How well do first-principles methods describe MgCN2 (R-3m)?

Formation energy. Calculations give -0.767 eV/atom with rVV10, -0.703 eV/atom with MACE-MPA-0 (machine-learned potential), -0.793 eV/atom with r2SCAN+rVV10, -0.67 eV/atom with RPA@r2SCAN, -0.754 eV/atom with r2SCAN, -0.75 eV/atom with r2SCAN0, -0.837 eV/atom with LDA, -0.711 eV/atom with PET-OMat-S (machine-learned potential), -0.65 eV/atom with PBE, -0.67 eV/atom with the RPA on formation and cohesion (on r2SCAN's orbitals), -0.918 eV/atom with vdW-DF2, -0.752 eV/atom with r2SCANh, -0.627 eV/atom with HSE06 and -0.683 eV/atom with PBEsol. Measurements give -60.3 kcal/mol, or -0.654 eV/atom (formation enthalpy, 298 K) and -61 kcal/mol, or -0.661 eV/atom (formation enthalpy, 298 K).

Lattice constant c. Calculations give 14.09 Å with HSE06, 14.15 Å with PBEsol, 14.23 Å with rVV10, 14.2 Å with PBE and 14.13 Å with r2SCAN. Experiment gives 14.128 Å (powder X-ray diffraction).

Lattice constant a. Calculations give 3.255 Å with PBEsol, 3.255 Å with r2SCAN, 3.298 Å with PBE, 3.285 Å with rVV10 and 3.275 Å with HSE06. Measurements give 3.273 Å (powder X-ray diffraction).